monoclinic gallium sesquisulfide, +2.4% biaxial strain in the (001) plane, other dimensions held by r²SCAN (remark: without LO-TO splitting) -> highest phonon wavenumber at q = 0 (without LO–TO splitting) 400 cm-1 [experiment: unstrained Ga2S3 (Cc): highest zone-centre phonon = 411 cm⁻¹ (powder, infrared spectroscopy)]
LaYAg2Te4 [P21] by LDA -> electron effective mass 0.54 m0
Ni3In [Pm-3m] by r²SCAN+rVV10 -> magnetic moment per atom 0.24 μB per atom
SrAuLiSi2 [I-4m2] by TM -> atomic volume 18.9 A^3/atom